Calculated properties

Compound	Space group	System	observed	Method	Remark	Result
NbWGe₂Si₂(100)	C2/m, #12	8.1 Å thick	-	GGA-PBEsol	-	work function 4.29 eV
Rb₂CuTaS₄	Fddd, #70	Va_Rb⁰, 32-site supercell	-	DFT-LDA	doubtful	net spin moment of the cell 0.002 μB; largest spin moment on one atom 0.004 μB
Ni₈InSn₂(001)	Immm, #71	5.5 Å thick	-	HSE	-	work function 4.69 eV
Tl₂HgSiSe₄(100)	I-42m, #121	11.9 Å thick	-	GGA-PBEsol	-	surface energy 0.17 J/m²
MgYPd₂	P4/mmm, #123	Va_Mg⁰, vs. pure elements, 32 atoms/cell	-	r²SCAN	-	defect formation energy 1.96 eV
IrW3O8	Immm	-	-	vdW-DF-C09	doubtful: it includes the strain energy of another functional's geometry	energy of mixing from IrO2 and WO2 in the P42/mnm structure 24.73 meV/atom
CaZnSi	P63/mmc	neutral Zn vacancy, 24-atom cell, from the pure elements	-	GGA-PBEsol	-	defect formation energy 1.57 eV
Cu₃SbSe₄	I-42m, #121	As_Cu (site 1 of 2), on 1 of 12 sublattice sites	-	DFT-LDA	-	density of states within about 0.4 eV of the Fermi level 0.416 states/eV per atom
2H delafossite copper aluminum oxide	-	Li_Cu, on 1 of 8 sublattice sites	-	HSE	doubtful: it includes the strain energy of another functional's geometry	substitution energy -1.78 eV
Ge₇Si₆C₃	R3m, #160	-	-	GGA-PBEsol	-	lattice constant a 3.622 Å; lattice constant c 73.00 Å
Fe₂Al	P-3m1, #164	-	-	HSE	doubtful: it includes the strain energy of another functional's geometry	energy of formation -0.15 eV per atom
Mg3Ag4Al	R-3m	neutral Al-on-Ag antisite (next to 6 Ag, 1 Al and 7 Mg), 32-atom cell, from the pure elements	-	r²SCAN+D3(BJ)	doubtful: it includes the strain energy of another functional's geometry	defect formation energy 0.72 eV
BaCu₂O₄	I4₁/a, #88	Cl_O, on 1 of 16 sublattice sites	-	GGA-PBEsol	-	net spin moment of the cell 1 μB; largest spin moment on one atom 0.222 μB
Al₆NAsSb₄	C2, #5	-	-	GGA-PBEsol	-	density of states within about 0.4 eV of the Fermi level 0.174 states/eV per atom; shear modulus (Hill average) 31.72 GPa; Young's modulus (Hill average) 82.33 GPa; Poisson's ratio (Hill average) 0.298
Sr2FeO3Cl	P4/nmm	-	ordered moment = 3.93 μB (for Fe, at 4 K, by neutron diffraction, on a powder)	LDA+U	-	density of states within about 0.4 eV of the Fermi level 0.018 states/eV per atom; largest spin moment on one atom 4.103 μB
ZrTaC₂(100)	P4/nmm, #129	6.4 Å thick	-	vdW-DF-cx	-	work function 3.39 eV